Calculated properties

BeAu2SnS4 (I-4)
functional: DFT (r2SCAN)
calculated smallest direct gap: 0.336 eV

Ge$_{2}$As$_{2}$S$_{5}$ (P-3m1, trigonal)
functional: LDA (VWN)
calculated smallest direct gap: 0.648 eV

Ge3Si6C (Cm), +3% uniaxial strain along [001]
functional: HISS
calculated smallest direct gap: 1.261 eV
energy relative to the unstrained cell: 11.59 meV/atom
uniaxial stress, positive in tension: 6.648 GPa

InGa$_{3}$P$_{2}$Sb$_{2}$ (Amm2, orthorhombic), lattice fixed to that of InGa$_{3}$P$_{2}$As$_{2}$
functional: hybrid DFT (HSE06)
calculated smallest direct gap: 0.656 eV

Al$_{6}$N$_{5}$P (P31m, trigonal), +1.2% isotropic strain within the (0001) plane
functional: hybrid DFT (HSE06)
calculated smallest direct gap: 4.351 eV

germanium dioxide (Pna2$_{1}$, orthorhombic)
functional: HISS
calculated smallest direct gap: 7.078 eV
experiment: GeO2 (rutile, P42/mnm): band gap = 4.68 eV (10 K, optical absorption)

C6N4 (P21/c)
functional: HSE06+D3(BJ)
calculated smallest direct gap: 3.275 eV

GeSi$_{3}$ (P-4m2, tetragonal), at 3 GPa
functional: DFT-PBEsol
calculated smallest direct gap: 0.467 eV

MgScGaO$_{4}$ (Imma, orthorhombic)
functional: GW (G0W0@HSE06)
calculated smallest direct gap: 5.858 eV

Ga$_{3}$BP$_{4}$ (R3m, rhombohedral), at 5 GPa
functional: hybrid DFT (HSE06)
calculated smallest direct gap: 1.673 eV

Rb$_{2}$Na$_{2}$SeTe (P4mm, tetragonal), lattice fixed to that of Cs$_{2}$Na$_{2}$SeTe
functional: hybrid DFT (HSE06)
calculated smallest direct gap: 2.497 eV

Cs$_{2}$AgAs (Cmcm, orthorhombic), +3% isotropic strain within the (001) plane
functional: HISS+SOC
calculated smallest direct gap: 1.820 eV